* Be2GaN (P6_3/mmc, No. 194): r2SCAN meta-GGA ΔHf -0.44 eV/atom
* ScCo4In (F-43m): revTPSS ΔHf -0.21 eV/atom
* cubic BaTiO3 (Pm-3m): r²SCAN+rVV10 ΔHf -3.48 eV/atom; vs experiment: BaTiO3 (P4mm): formation enthalpy = -1660 kJ/mol, or -3.441 eV/atom (298 K, Barin's thermochemical tables)
* CuIn2AsS2 (I-4m2, No. 119): r2SCAN meta-GGA ΔHf -0.52 eV/atom
* Tb2CoGeO6 (P2_1/c, No. 14): r²SCAN+rVV10 ΔHf -2.85 eV/atom
* Ni4GeSi3 (Pm): r2SCAN meta-GGA ΔHf -0.41 eV/atom
* CdIn2SnP4 (I-4): r²SCAN+rVV10 ΔHf -0.25 eV/atom
* La3BiFe4O12 (R3, No. 146): r²SCAN+U ΔHf -2.50 eV/atom
* RhH3 (R-3c, No. 167): r2SCAN meta-GGA ΔHf 0.10 eV/atom
* SrSn2Bi2 (R-3m, No. 166): r²SCAN+rVV10 ΔHf -0.38 eV/atom
* BaAg9 (P-31m, No. 162): r2SCAN meta-GGA ΔHf -0.01 eV/atom
* LuCuO3 (P-1, No. 2): r²SCAN+U+rVV10 ΔHf -2.27 eV/atom
* K2InAlSn4 (Cc, No. 9): r²SCAN+rVV10 ΔHf -0.24 eV/atom
* ordered Cd0.5Zn0.5As2 (P4_1, No. 76): r²SCAN+rVV10 ΔHf -0.14 eV/atom
* InCr(BO3)2 (R-3, No. 148): r²SCAN+U ΔHf -2.46 eV/atom
* Ti3Be7Si2 (C2/m): r2SCAN meta-GGA ΔHf -0.37 eV/atom